DFT results

We ran r²SCAN on B19 PtV (under uniaxial strain of +3.6% in the [100] direction) and found that its calculated E_gap is 0.00 eV.
When CN2Nb2W2 in Imm2 (at the lattice parameters of Nb2Cr2CN2) is calculated with PBEsol, the calculated E_gap is 0.00 eV.
We ran evGW@r2SCAN on Cl2CuH4O4Pb2 in P4mm and found that its calculated E_gap is 4.14 eV.
When CaNPt in P4_2/mmc (at the lattice parameters of BaPtN) is calculated with PBEsol, the calculated E_gap is 0.00 eV.
We ran WC on AlGa2Te4 in C2 and found that its calculated E_gap is 0.00 eV.
When CdCoF5 in Immm (collinear AFM, moments changing sign from one (110) plane to the next) is calculated with BLYP+SOC, the calculated E_gap is 0.36 eV.
When B11 AgTi (uniaxial strain ∥ [110]: +1.6%, transverse dimensions constant) is calculated with rev-vdW-DF2, the calculated E_gap is 0.00 eV.
We ran HSE06 on BAl2N2As in P3m1 and found that its calculated E_gap is 1.37 eV.
When CoNi5Pd3Pt in Pmm2 is calculated with HSE06 (remark: doubtful: the cell isn't fully relaxed), the calculated E_gap is 0.00 eV.
We ran HISS+SOC on PTa in I4_1md (uniaxial strain ∥ [110]: +1.6%, transverse dimensions constant) and found that its calculated E_gap is 0.00 eV. Experiment gives unstrained PTa (I41md) a band gap of 0 eV (metallic, no gap).
When GaNiW6 in Pm-3 (+3.6% isotropic strain within the (110) plane) is calculated with HSE06, the calculated E_gap is 0.00 eV.
We ran HSE06 on Ra2Sr2SiGe in P-4m2 (on the lattice of Ba2Sr2SiGe) and found that its calculated E_gap is 0.41 eV.